First-principles data

r2SCAN run on orthorhombic calcium gold phosphide (CaAuP) (Cmcm, #63) finished: volume = 20.8 Å³/atom; vs measured: CaAuP (P63/mmc): volume = 20.47 Å³/atom (diffraction)
rVV10 run on tetragonal hafnium selenide (Hf3Se2) (I4/mmm, #139), uniaxial [110] strain of +1% finished: density of states within about 0.2 eV of the Fermi level = 0.339 states/eV per atom, energy relative to the unstrained cell = 1.631 meV/atom, uniaxial stress, positive in tension = 2.198 GPa
PBEsol run on orthorhombic LiTiNO (Pmmn, #59) finished: lowest optical phonon at the zone centre (negative if imaginary) = 115.8 cm⁻¹
PET-OMat-S (machine-learned potential) run on Ge3C (R3m) (remark: without LO-TO splitting) finished: highest zone-center phonon frequency = 594 cm-1